Computed values

| formula | symmetry | method | average volume per atom [Å³ per atom] | measured |
|---|---|---|---|---|
| wurtzite CdTe | P63mc | Stillinger-Weber (force field) | 34.0 | CdTe (F-43m): volume 34.01 Å³/atom (diffraction) |
| Cu4In2SbSn | Pm | MACE-MPA-0 (machine-learned potential) | 18.7 | - |
| AuNi2Ta | Fmmm | EAM (force field) | 14.0 | - |
| Ba3S5Si | P-43m | HSE06 | 31.2 | Ba3S5Si (Pnma): volume 27.44 Å³/atom (diffraction) |
| B1 AsIn | - | r²SCAN | 22.9 | AsIn (F-43m): volume 27.79 Å³/atom (diffraction) |
| Ag2GaTi | P4/mmm | PBEsol | 16.4 | - |
| Mo5NbW | Pm | PET-MAD-S 1.6 (machine-learned potential) | 16.1 | - |
| Ruddlesden–Popper Sr3V2O7 | I4/mmm | r²SCAN | 12.3 | - |
| Pt3Sn | P63/mmc | r²SCAN+D3(BJ)+SOC | 16.1 | Pt3Sn (Pm-3m): volume 16.00 Å³/atom (diffraction) |
| Hf2Zr2C2SO | P2/m | PBEsol | 13.5 | - |
| Al2CoCu3 | C2/m | EAM (force field) | 13.4 | - |
| Zr3GaSe | Cmcm | PBEsol | 20.5 | - |